Within DFT-HSE06, Au₃VSe₄ (space group P4̄3m, #215) (+0.75% (110) biaxial strain) (remark: without LO-TO splitting) is found to have a highest zone-center phonon frequency of 299 cm-1. Within DFT-HSE06, Li₄RaSb₂ (space group R3̄m, #166) ((0001) plane strained biaxially by +1%, remaining dimensions unchanged) (remark: without LO-TO splitting) is found to have a highest zone-center phonon frequency of 347 cm-1. ZnInAl₃ (space group Cm, #8) was studied in DFT-PBEsol (remark: without LO-TO splitting), where its highest zone-center phonon frequency equals 343 cm-1. Within DFT-HSE06, ordered In₀.₂Al₀.₈As₀.₄Sb₀.₆ (space group Cm, #8) (-2% [010] uniaxial strain) (remark: without LO-TO splitting) is found to have a highest zone-center phonon frequency of 352 cm-1. Al2PtPd (space group P4/mmm) was studied in DFT-PBEsol (remark: without LO-TO splitting), where its highest zone-center phonon frequency equals 346 cm-1. Within HSEsol, PtPdSi (space group F4̄3m, #216) (remark: without LO-TO splitting) is found to have a highest zone-center phonon frequency of 333 cm-1. YPt2Ag (space group I4/mmm) was studied in DFT-PBEsol (remark: without LO-TO splitting), where its highest zone-center phonon frequency equals 192 cm-1. Nb3Ir (space group Pm-3n) (+1% biaxial strain in the (001) plane) was studied in DFT-r2SCAN (remark: without LO-TO splitting), where its highest zone-center phonon frequency equals 302 cm-1. SrZrF₆ (space group Cmme, #67) (in the BaZrF₆ lattice) was studied in DFT-PBEsol (remark: without LO-TO splitting), where its highest zone-center phonon frequency equals 517 cm-1. SrMg2In2 (space group I4/mmm) was studied in DFT-HSE06 (remark: without LO-TO splitting), where its highest zone-center phonon frequency equals 287 cm-1. BaTe (space group Pm-3m) (at 1.5 GPa) was studied in DFT-r2SCAN (remark: without LO-TO splitting), where its highest zone-center phonon frequency equals 78 cm-1. KSrHf₂O₆ (space group P4/mmm, #123) was studied in SevenNet-0 (machine-learned potential) (remark: without LO-TO splitting), where its highest zone-center phonon frequency equals 707 cm-1. Within MACE-MPA-0 (machine-learned potential), Nb2Hf2GeSi (space group P4mm) (remark: without LO-TO splitting) is found to have a highest zone-center phonon frequency of 342 cm-1. Within PET-OMAD-S (machine-learned potential), LaNi2Al3 (space group P6/mmm) (remark: without LO-TO splitting) is found to have a highest zone-center phonon frequency of 419 cm-1. Within MACE-MPA-0 (machine-learned potential), CeOsSi₃ (space group I4mm, #107) (remark: without LO-TO splitting) is found to have a highest zone-center phonon frequency of 389 cm-1. Within DFT-r2SCAN, In₆BAs₇ (space group R3m, #160) (remark: without LO-TO splitting) is found to have a highest zone-center phonon frequency of 616 cm-1. Mg2CoPtCu4 (space group I4/mmm) was studied in SevenNet-l3i5 (machine-learned potential) (remark: not the ground state; without LO-TO splitting), where its highest zone-center phonon frequency equals 338 cm-1. AuGaSe₂ (space group I4̄2d, #122) (in the AgGaSe₂ lattice) was studied in DFT-r2SCAN (remark: without LO-TO splitting), where its highest zone-center phonon frequency equals 230 cm-1. Within vdW-DF3-opt1, Cs₂KOI (space group P4/mmm, #123) (remark: without LO-TO splitting) is found to have a highest zone-center phonon frequency of 203 cm-1. Within r2SCAN+D3(BJ), WV₃S₈ (space group P6̄m2, #187) (remark: without LO-TO splitting) is found to have a highest zone-center phonon frequency of 448 cm-1. Within MACE-MPA-0 (machine-learned potential), MgGa₂HfO₆ (space group R3, #146) (remark: without LO-TO splitting) is found to have a highest zone-center phonon frequency of 659 cm-1. Experimentally, CuCNS (R3m) has a highest zone-centre phonon of 2173 cm⁻¹ (3-layer polytype, powder, Raman). Within DFT-r2SCAN, β-CuCNS (space group R3m, #160) (remark: without LO-TO splitting) is found to have a highest zone-center phonon frequency of 2230 cm-1. RbSnScF6 (space group P1) was studied in PET-MAD-S 1.6 (machine-learned potential) (remark: doubtful; without LO-TO splitting), where its highest zone-center phonon frequency equals 570 cm-1. Ca4Au4BiSb3 (space group P-43m) was studied in DFT-PBEsol (remark: without LO-TO splitting), where its highest zone-center phonon frequency equals 207 cm-1.